First-principles data

formula  symmetry  case  functional  volume [Å³ per atom]  experiment
rhombohedral InAlO₃  R3c  -  PBEsol  10.2  -
zinc-blende GaN  F4̄3m  -1.6% (001) biaxial strain  CHGNet 0.3.0 (machine-learned potential)  11.6  unstrained GaN (P63mc): volume 11.52 Å³/atom (diffraction)